Computed values

corundum-type Lu2S3, +1% uniaxial strain along [11-20] / DFT (PBEsol) / a: 6.663 angstrom / unit-cell parameter c: 17.96 angstrom / ρ_calc: 6.391 g/cm3 / average nearest-neighbor distance ⟨dNN⟩: 2.629 angstrom / minimum distance from Lu to its nearest neighbors: 2.629 angstrom / longest Lu–X distance (X = first-shell neighbor): 2.703 angstrom [expt.: unstrained Lu2S3 (rhombohedral, R-3c): density = 6.26 g/cm³ (298 K); unstrained Lu2S3 (ε, Al2O3 structure, R-3c): a = 6.722, c = 18.16 Å]
MgO (magnesium oxide), -1.2% biaxial strain in the (111) plane / DFT (PBE) / atomic volume: 9.4 Å³/atom [expt.: unstrained MgO (Fm-3m): volume = 9.28 Å³/atom (77 K, diffraction)]
YO in F-43m, -1% biaxial strain in the (110) plane / optB88-vdW / N(E) within ~0.2 eV of EF: 0.749 states/eV per atom / mean magnitude of the group velocity on the Fermi surface: 3.930 10⁵ m/s
Au2VO3 in C2/c / PBE+U / theoretical Eg sampled on the k-grid (possibly larger than the full-zone gap, set to 0 when less than 0.1 eV): 0.00 eV
RuMnAl2 in P4/mmm / DFT (PBEsol) / theoretical Eg: 0.00 eV
Rb2MnSe2 in Ibam, -1.2% biaxial strain in the (100) plane / PET-OMat-S (machine-learned potential) / atomic volume: 33.8 Å³/atom [expt.: unstrained Rb2MnSe2 (Ibam): volume = 33.13 Å³/atom (diffraction)]
4H-Ge in P6_3/mmc, no. 194, +2% biaxial strain in the (0001) plane / DFT (r2SCAN) (remark: doubtful) / strain-induced change in total energy: 10.38 meV atom⁻¹
trigonal SnSi5 (tin silicide) in P3m1, no. 156 / PBE+rVV10L / atomic volume: 22.6 Å³/atom